DFT results

r2SCAN predicts that the (510) face of monoclinic Fe₃CoGa [Cm] has a surface energy of 2.13 J/m².

G0W0 with spin-orbit coupling gives monoclinic Pb₃TiO₅ [P2₁] a calculated band gap of 3.76 eV.

r2SCAN predicts that the (0001) face of rhombohedral K₄ZnP₂ [R3̄m] has a surface energy of 0.19 J/m².

r2SCAN+rVV10 gives Sc3AsTe3 [P21/m] a volume of 26.7 Å³ per atom.

r2SCAN gives the (100) face of orthorhombic HfFeAl [Cmcm] a work function of 4.28 eV.

r2SCAN+rVV10 predicts that orthorhombic Sm₂CuS [Cmcm] (remark: 4f moments left out) has a magnetic moment of 0.00 μB per atom.

r2SCAN+DMFT at 600 K, paramagnetic gives trigonal AlRu₂O₆ [P321] a largest instantaneous local moment along one axis by DMFT of 1.95 μB, a paramagnet's largest lasting local moment along one axis by DMFT of 1.13 μB and a paramagnet's gap by DMFT of 0.0 eV.

diffusion Monte Carlo on cohesion (with LDA's fixed nodes, against r2SCAN+rVV10) gives monoclinic (C₅H₉N₂)(HF₂) [P2₁/m] a correction by diffusion Monte Carlo to the cohesive energy of -0.01 eV per atom.

r2SCAN+rVV10 gives the (112) face of orthorhombic EuPdHg₂ [Cmcm] a surface energy of 0.98 J/m².

r2SCAN+U gives orthorhombic potassium ferrate (K₂FeO₄) [Pnma] a bulk modulus of 32 GPa.

r2SCAN+rVV10 gives the (011) face of orthorhombic Na₂PtS₂ [Cmc2₁] (remark: may be polar) a surface energy of 0.66 J/m².

r2SCAN predicts that hexagonal Y₃Sc₂Sb₃ [P6₃/mcm] has a density of 5.85 g/cm³, an energy above competing phases of 41 meV/atom, a cohesive energy of 4.57 eV/atom and a states at Fermi level of 0.588 per eV per atom.

r2SCAN+rVV10 predicts that orthorhombic Cd₄TeS₃ [Pmn2₁] has a bulk modulus of 57 GPa.

the RPA on formation and cohesion (on r2SCAN's orbitals) gives rhombohedral Mg₂Cu₃Zn [R3̄m] a formation energy by the RPA of -0.16 eV per atom and a cohesive energy by the RPA of 2.43 eV per atom.

the RPA on the spins' coupling (on r2SCAN+U's orbitals) gives monoclinic Na₂MnO₃ [C2/m] a lead of parallel spins by the RPA of -29 meV per magnetic atom.

r2SCAN predicts that tetragonal ZrWO₄ [I4₁/amd] has a density of 8.93 g/cm³, an energy above competing phases of 200 meV/atom and a cohesive energy of 6.88 eV/atom.

HSE06+D3 predicts that rhombohedral CdGa₄As₄S [R3m] has a calculated least direct gap of 1.47 eV, a density of 5.34 g/cm³ and an energy above competing phases of 10 meV/atom.

r2SCAN+rVV10 gives bayerite aluminum hydroxide a volume of 7.1 Å³ per atom.

r2SCAN+rVV10 predicts that tetragonal Sr₄Bi₂O [I4/mmm] has a volume of 31.1 Å³ per atom.

r2SCAN predicts that the (210) surface of Cs3SiF7 [P4/mbm] has a surface energy of 0.24 J/m².

r2SCAN gives the (101) face of tetragonal magnesium thioaluminate (MgAl₂S₄) [I4̄] (remark: may be polar) a surface energy of 0.69 J/m².

r2SCAN+rVV10 gives (ClOF2)(AsF6) [Pna21] a volume of 13.2 Å³ per atom. When it is measured, the volume is 14.09 Å³/atom (100 K, diffraction).

r2SCAN+rVV10 predicts that the (101̄) face of monoclinic V₃O₇(OH) [P2₁/m] has a surface energy of 0.20 J/m².

r2SCAN predicts that Ni2SbTe [P-6m2] has a magnetic moment of 0.00 μB per atom.